First-principles data

SrNi6C2 (Fd-3m)
functional: r2SCAN+rVV10
formation energy from the elements: 0.00 eV/atom

NdZn3 (Pnma)
functional: DFT (r2SCAN)
density: 7.34 g/cm3
decomposition energy (negative if stable): 7 meV per atom
density of states at the Fermi level: 0.56 per eV per atom

MgBe2Se3 (Cmc21)
functional: DFT (r2SCAN)
formation energy from the elements: -1.08 eV/atom

UCoGe (Pnma)
functional: DFT (r2SCAN)
formation energy from the elements: -0.40 eV/atom

Y3Th3O4Te10 (Amm2)
functional: r2SCAN+rVV10
magnetic moment: 0.00 μ_B/atom

EuAsO4 (I41/amd)
functional: HSE06+D3
formation energy from the elements: -2.28 eV/atom

Na2CuAuBr6 (P1)
functional: DFT (r2SCAN)
volume per atom: 28.4 Å^3/atom

trigonal Bi2Ge2Te5
functional: hybrid DFT (HSE06)
theoretical band gap: 1.00 eV

TmNi2B2 (C2/c)
functional: DFT (PBE)
volume per atom: 11.9 Å^3/atom

Be2PdS3 (P42/mmc)
functional: r2SCAN, on the structure from r2SCAN
ε_∞ (r2SCAN): 7.33

Hf2Os2Ir4B (I4/mmm)
functional: DFT (r2SCAN)
volume per atom: 14.5 Å^3/atom

Ac2O2(NO3)I (Pc), spin-unpolarized
functional: r2SCAN+rVV10
formation energy from the elements: -2.29 eV/atom

KEuO2 (R-3m)
functional: the Hubbard-I limit (on PBEsol, with multiplets scaled to measurement)
energy to transfer an electron from the filled bands into the 4f shell: 3.2 eV
Hubbard-I lanthanide valency: 3

Li3Fe4MoO8 (C2/m)
functional: r2SCAN+U
volume per atom: 9.7 Å^3/atom

SrMnO3 (R-3m)
functional: r2SCAN+U
remark: the magnetic order is undecided
maximum local magnetic moment: 2.59 Bohr magnetons
saturation magnetization: 0.00 T
min(E_non-FM) − E_FM: -1.6 meV per magnetic atom
measured: SrMnO3 (Pm-3m): ordered moment = 2.6 μB (for Mn, 77 K, neutron diffraction)

Ta2WCTe2 (P3m1)
functional: r2SCAN+rVV10
volume per atom: 19.2 Å^3/atom

Rb2HgO2 (P42/mcm)
functional: r2SCAN+rVV10
volume per atom: 28.7 Å^3/atom
measured: Rb2HgO2 (I4/mmm): volume = 24.39 Å³/atom (diffraction)

BaPbSiO3(SeO3) (P1)
functional: DFT (r2SCAN)
formation energy from the elements: -2.18 eV/atom

Cs2TeO3 (P321)
functional: DD-r2SCANH with spin-orbit coupling
theoretical band gap: 6.29 eV

NaMgN (P4/nmm)
functional: hybrid DFT (HSE06)
theoretical minimum direct band gap: 1.96 eV

KBrO4 (I41/a)
functional: hybrid DFT (HSE06)
theoretical minimum direct band gap: 5.68 eV

Hf3TaO7N (P1)
functional: DFT (r2SCAN)
volume per atom: 11.4 Å^3/atom

U3Si2C (P4/mbm)
functional: DFT (r2SCAN)
magnetic moment: 0.00 μ_B/atom

Na2Pb2Si2O9 (Cmcm)
functional: DFT (r2SCAN)
density: 5.31 g/cm3
atomisation energy per atom: 4.78 eV/atom

P4S16 (P-1)
functional: r2SCAN+D4
volume per atom: 26.3 Å^3/atom

ZrCu2Zn3P4 (P2/m)
functional: DFT (r2SCAN)
magnetic moment: 0.00 μ_B/atom

PdB (P63/mmc), (11-20) surface
functional: DFT (r2SCAN)
surface energy σ: 1.23 J/m²

GdAg3 (Pm-3m)
functional: DFT (r2SCAN)
maximum local magnetic moment: 7.20 Bohr magnetons
saturation magnetization: 0.00 T
unsigned degree of spin polarisation at E_F: 0.0 %
min(E_non-FM) − E_FM: -6 meV per magnetic atom

CaSiN2 (I-42d)
functional: r2SCAN+rVV10
magnetic moment: 0.00 μ_B/atom

NbSiB (Cmcm)
functional: r2SCAN+rVV10
density: 5.89 g/cm3
decomposition energy (negative if stable): 155 meV per atom
atomisation energy per atom: 6.48 eV/atom
density of states at the Fermi level: 0.23 per eV per atom

BaAlGeH (P3m1)
functional: hybrid DFT (HSE06)
theoretical minimum direct band gap: 1.67 eV
density: 4.62 g/cm3

corundum-type Ti2O3 (R-3c)
functional: r2SCAN+rVV10
formation energy from the elements: -3.22 eV/atom
measured: formation enthalpy = -367 kcal/mol (298 K)